Q: What does PBEsol, at 300 K with vibrations give for CsWSbO6 [Ima2, no. 46]?
A: The vibrationally corrected PBEsol equilibrium volume at room temperature is 15.43 Å³/atom.

Q: What does PBEsol, at 300 K with vibrations give for V3Ni12Rh8B6 [Fm-3m, no. 225]?
A: The vibrationally corrected PBEsol equilibrium volume at room temperature is 10.72 Å³/atom.

Task: estimate the PBEsol, at 300 K with vibrations result for YBS3 [Pna2_1, no. 33].
Answer: vibrationally corrected PBEsol equilibrium volume at room temperature 18.61 Å³/atom

Task: estimate the PBEsol, at 300 K with vibrations result for Ca2Zn2HfN4 [R-3m, no. 166].
Answer: vibrationally corrected PBEsol equilibrium volume at room temperature 12.53 Å³/atom

Q: What does PBEsol, at 300 K with vibrations give for NaRh2GaP [I4mm, no. 107]?
A: The vibrationally corrected PBEsol equilibrium volume at room temperature is 16.46 Å³/atom.

Task: estimate the PBEsol, at 300 K with vibrations result for KAcPoTe [P-6m2].
Answer: vibrationally corrected PBEsol equilibrium volume at room temperature 42.93 Å³/atom

Q: What does PBEsol, at 300 K with vibrations give for MgMo2O7 [R-3]?
A: The vibrationally corrected PBEsol equilibrium volume at room temperature is 20.17 Å³/atom.
Measurements on MgMo2O7 (P21/c) find a volume of 15.68 Å³/atom (diffraction).

Q: What does PBEsol, at 300 K with vibrations give for ScPtGe [Pnma, no. 62]?
A: The vibrationally corrected PBEsol equilibrium volume at room temperature is 17.30 Å³/atom.

Task: estimate the PBEsol, at 300 K with vibrations result for BaPbAu4S4 [C2].
Answer: vibrationally corrected PBEsol equilibrium volume at room temperature 25.30 Å³/atom

Task: estimate the PBEsol, at 300 K with vibrations result for lutetium scandate [Pnma, no. 62].
Answer: vibrationally corrected PBEsol equilibrium volume at room temperature 11.86 Å³/atom

Q: What does PBEsol, at 300 K with vibrations give for bismuth scandate [R3c, no. 161]?
A: The vibrationally corrected PBEsol equilibrium volume at room temperature is 13.61 Å³/atom.
Experiment gives BiScO3 (C2) a volume of 13.73 Å³/atom (diffraction).

Q: What does PBEsol, at 300 K with vibrations give for U2MoB6 [Pbam, no. 55]?
A: The vibrationally corrected PBEsol equilibrium volume at room temperature is 10.61 Å³/atom.

Task: estimate the PBEsol, at 300 K with vibrations result for GdScBe2Si2 [P-6m2, no. 187].
Answer: vibrationally corrected PBEsol equilibrium volume at room temperature 16.19 Å³/atom

Task: estimate the PBEsol, at 300 K with vibrations result for HgZnTe2 [I-42d, no. 122].
Answer: vibrationally corrected PBEsol equilibrium volume at room temperature 31.16 Å³/atom

Task: estimate the PBEsol, at 300 K with vibrations result for lithium gallate [I-42d, no. 122].
Answer: vibrationally corrected PBEsol equilibrium volume at room temperature 10.95 Å³/atom
Experimentally, LiGaO2 (Pna21) has a volume of 10.75 Å³/atom (diffraction).

Task: estimate the PBEsol, at 300 K with vibrations result for α-lithium metaborate.
Answer: vibrationally corrected PBEsol equilibrium volume at room temperature 9.62 Å³/atom
Experiment gives LiBO2 (P21/c) a volume of 9.26 Å³/atom (diffraction).

Q: What does PBEsol, at 300 K with vibrations give for Mg4Ni6SiP [R-3m]?
A: The vibrationally corrected PBEsol equilibrium volume at room temperature is 12.86 Å³/atom.

Task: estimate the PBEsol, at 300 K with vibrations result for C14 ZrAl2 [P63/mmc].
Answer: vibrationally corrected PBEsol equilibrium volume at room temperature 17.51 Å³/atom

Task: estimate the PBEsol, at 300 K with vibrations result for calcium metaborate [C2/c, no. 15].
Answer: vibrationally corrected PBEsol equilibrium volume at room temperature 11.09 Å³/atom
When CaB2O4 (Pccn) is measured, the volume is 10.35 Å³/atom (diffraction).

Q: What does PBEsol, at 300 K with vibrations give for La2Pt3Ge5 [Ibam, no. 72]?
A: The vibrationally corrected PBEsol equilibrium volume at room temperature is 19.40 Å³/atom.

Q: What does PBEsol, at 300 K with vibrations give for NaHg2O2I [P6_222, no. 180]?
A: The vibrationally corrected PBEsol equilibrium volume at room temperature is 21.81 Å³/atom.
When it is measured, the volume is 21.50 Å³/atom (diffraction).

Task: estimate the PBEsol, at 300 K with vibrations result for Ta3C2N [R-3m, no. 166].
Answer: vibrationally corrected PBEsol equilibrium volume at room temperature 10.85 Å³/atom

Q: What does PBEsol, at 300 K with vibrations give for tungsten dioxide [P2_1, no. 4]?
A: The vibrationally corrected PBEsol equilibrium volume at room temperature is 10.85 Å³/atom.
In experiments on WO2 (P21/c), the volume is 11.09 Å³/atom (diffraction).

Q: What does PBEsol, at 300 K with vibrations give for Ba2Al6S11 [P1, no. 1]?
A: The vibrationally corrected PBEsol equilibrium volume at room temperature is 23.07 Å³/atom.

Task: estimate the PBEsol, at 300 K with vibrations result for Li2Ag4O3 [C2/m, no. 12].
Answer: vibrationally corrected PBEsol equilibrium volume at room temperature 13.35 Å³/atom

Task: estimate the PBEsol, at 300 K with vibrations result for ThUPdPt5 [P4/mmm, no. 123].
Answer: vibrationally corrected PBEsol equilibrium volume at room temperature 17.92 Å³/atom

Task: estimate the PBEsol, at 300 K with vibrations result for Cs2KRhF6 [Fm-3m].
Answer: vibrationally corrected PBEsol equilibrium volume at room temperature 18.87 Å³/atom

Task: estimate the PBEsol, at 300 K with vibrations result for SrVTcB6 [Imm2, no. 44].
Answer: vibrationally corrected PBEsol equilibrium volume at room temperature 10.10 Å³/atom

Q: What does PBEsol, at 300 K with vibrations give for V3RuP4 [Cmce, no. 64]?
A: The vibrationally corrected PBEsol equilibrium volume at room temperature is 13.14 Å³/atom.

Task: estimate the PBEsol, at 300 K with vibrations result for YAlTeO6 [P312, no. 149].
Answer: vibrationally corrected PBEsol equilibrium volume at room temperature 11.95 Å³/atom

Q: What does PBEsol, at 300 K with vibrations give for Sc2FeRh4SiB2 [P4/mbm, no. 127]?
A: The vibrationally corrected PBEsol equilibrium volume at room temperature is 12.27 Å³/atom.

Task: estimate the PBEsol, at 300 K with vibrations result for KGaO2 [P212121].
Answer: vibrationally corrected PBEsol equilibrium volume at room temperature 15.23 Å³/atom
As measured, KGaO2 (Pbca) has a volume of 15.07 Å³/atom (diffraction).